First-principles data

When zinc-blende beryllium sulphide in F4̄3m is calculated with PET-OMAD-S (machine-learned potential), the highest Γ-point phonon frequency of the simulation cell is 645.1 cm⁻¹.
We ran DFT-LDA on Mo₂CuNiAl₈ in P4/mmm and found that its E_f is -0.25 eV/atom.
When a Bi dopant on a Ge site (next to 4 Ge) in ordered Sn₀.₅Ge₀.₅ in P3m1 (on 1 of 12 sublattice sites) is calculated with MS2, the density of electronic states g(E) within roughly 0.4 eV on either side of the Fermi level is 0.179 states/eV per atom.
When a (100) slab of yttrium nickel borocarbide (YNi₂B₂C) in I4/mmm (5.3 Å slab) is calculated with GGA-PBE, the density of electronic states g(E) within roughly 0.2 eV on either side of the Fermi level is 0.507 states/eV per atom.
We ran GGA-PBEsol on a (111) slab of NiAg₃ in Pm3̄m (4.6 Å slab) and found that its E_vac − EF is 4.80 eV.
When a two-dimensional structure of boron nitride (BN) in P6̄m2 (1-layer) is calculated with rSCAN, the E_vac − E_CBM is 0.87 eV. In the lab, BN (cubic, F-43m) shows an electron affinity of -0.3 eV.
When a two-dimensional structure of ordered WS₁.₅Se₀.₅ in Pm (N = 2 layers) is calculated with HSE06@PBE (remark: doubtful), the ionization energy is 5.04 eV.
When Cd₂Zn₂TeSe₃ in R3m is calculated with MACE-MPA-0+D3(BJ) (machine-learned potential), the atomic volume is 27.2 Å^3/atom.
When Ba₄HfZr₃S₁₂ in P1̄ is calculated with r²SCAN (remark: doubtful), the directionally averaged hole effective mass (harmonic mean) is 0.408 m0.
We ran GGA-PBE on a (010) slab of In₃Al₂P₃As₂ in Cm (6.1 Å slab) and found that its ionization energy is 5.16 eV.
We ran GGA-PBE on a P dopant on an O site (next to 1 Zr) in lead zirconate titanate 50/50 (Pb₂ZrTiO₆) in Pm (on 1 of 18 sublattice sites) and found that its M_tot per cell is 1 μB and its highest spin magnetic moment among all atomic sites is 0.280 μB.
When a neutral Nb vacancy in niobium subcarbide (Nb₂C) in P3̄m1 (biaxial ε∥ = -1% on (0001), 27 atoms/cell) is calculated with r²SCAN, the density of electronic states g(E) within roughly 0.4 eV on either side of the Fermi level is 0.486 states/eV per atom.
We ran GGA-PBEsol on TiVO₄ in Pmn2₁ (remark: doubtful: the gap is so narrow that the bands may be crossed or inverted) and found that its computed band gap Eg is 0.04 eV.
When Ni₃RuSi₈ in Pm3̄m is calculated with RPBE, the density of electronic states g(E) within roughly 0.4 eV on either side of the Fermi level is 0.213 states/eV per atom.
We ran HSE06@PBE on a slab model of the (112̄0) surface of AlBN₂ (t_film ≈ 9 Å, surface ∥ parent {110}_cubic, outermost N → Sb) and found that its computed band gap Eg is 1.90 eV.
We ran GGA-PBEsol on a neutral C vacancy (site 2 of 4) in ordered Sn₀.₂₅Si₀.₇₅C in P3m1 (32-atom supercell) (remark: doubtful: the moment doesn't fit the electron count, so bands are partly filled on this k-mesh) and found that its M_tot per cell is 0.565 μB and its highest spin magnetic moment among all atomic sites is 0.107 μB.
When a (111) slab of vacancy-ordered double perovskite Rb₂WCl₆ (22.7 Å slab) is calculated with GGA-PBE, the computed band gap Eg is 0.00 eV.
We ran r²SCAN on an As dopant on a S site in MgCdSSe in R3m (on 1 of 7 sublattice sites) (remark: doubtful: it includes the strain energy of another functional's geometry) and found that its ΔE_sub is 2.69 eV.
We ran GGA-PBEsol on a (100) slab of MnP-type palladium monosilicide in Pnma (11.1 Å slab) and found that its surface energy σ is 1.81 J/m².
We ran GGA-PBE on As substituting for S in wurtzite CdS in P63mc (under -0.8% of biaxial strain in the (0001) plane, 12.5% As) and found that its length of lattice vector a is 4.167 Å, its cell parameter along the c axis is 7.002 Å, its average distance from the dopant site to its 4 nearest neighbors is 2.618 Å and its volume change per atom is 1.726 %.
When a (0001) slab of alpha-zirconium (15.4 Å slab) is calculated with WC, the density of electronic states g(E) within roughly 0.2 eV on either side of the Fermi level is 1.282 states/eV per atom.
We ran PET-OMat-S (machine-learned potential) on TaW₃CN₃ in P3m1 and found that its elastic constant C44 is 215.3 GPa and its highest Γ-point phonon frequency of the simulation cell is 670.7 cm⁻¹.
We ran DFT-LDA on tin triphosphide (SnP₃) in R3̄m and found that its density of electronic states g(E) within roughly 0.4 eV on either side of the Fermi level is 0.220 states/eV per atom.
When a (100) slab of PtNi₅ in C2/m (6.1 Å slab) is calculated with GGA-PBEsol, the density of electronic states g(E) within roughly 0.2 eV on either side of the Fermi level is 1.835 states/eV per atom, the DOS spin polarization near EF is -79.52 % and the highest spin magnetic moment among all atomic sites is 0.815 μB.
We ran r²SCAN on a neutral Zr vacancy (site 2 of 2) in ScInZr₂N₄ in R3m (32-atom supercell) and found that its density of electronic states g(E) within roughly 0.4 eV on either side of the Fermi level is 0.122 states/eV per atom.
When thortveitite-type cadmium pyrovanadate is calculated with GGA-PBEsol, the atomic volume is 14.0 Å^3/atom. In experiments on Cd2V2O7 (P-1), the volume is 12.79 Å³/atom (296 K, diffraction).
When neutral interstitial Ga in Ga₄Al₂P₅N in C2 (36 atoms per supercell, pure elements as reference) is calculated with AM05 (remark: doubtful: it includes the strain energy of another functional's geometry), the defect formation enthalpy ΔHf is 2.87 eV.
When Li₈S₃O in Pm3̄m is calculated with GGA-PBEsol, the one-third of the trace of the high-frequency dielectric tensor is 3.856.
We ran r²SCAN+D4 on a (001) slab of caesium iodide (CsI) in Fm3̄m (7.8 Å slab) and found that its E_vac − E_CBM is 1.06 eV. In the lab, CsI (Pm-3m) shows an electron affinity of 0.1 eV.
We ran HSE06@PBE on a slab model of the (010) surface of HfSnO₄ (thickness ≈ 7 Å, indexed as {100} in the underlying tetragonal cell, S substituted for the outermost O) and found that its ionization energy is 7.28 eV.
When a (101̄0) slab of hexagonal gallium(III) nitride (8.3 Å slab) is calculated with HSE06@PBE, the computed band gap Eg is 2.86 eV. Experiment gives bulk GaN (hexagonal, P63mc) a band gap of 3.44 eV (298 K).
We ran r²SCAN on a neutral In-on-Ga antisite in hexagonal InGaO3 in P63/mmc (30-atom cell) and found that its computed widest band gap in the vicinity of the Fermi level is 2.211 eV and its computed highest occupied to lowest unoccupied eigenvalue gap is 2.211 eV. When undoped InGaO3 (β-Ga2O3 type, C2/m) is measured, the band gap is 3.3 eV (approximate).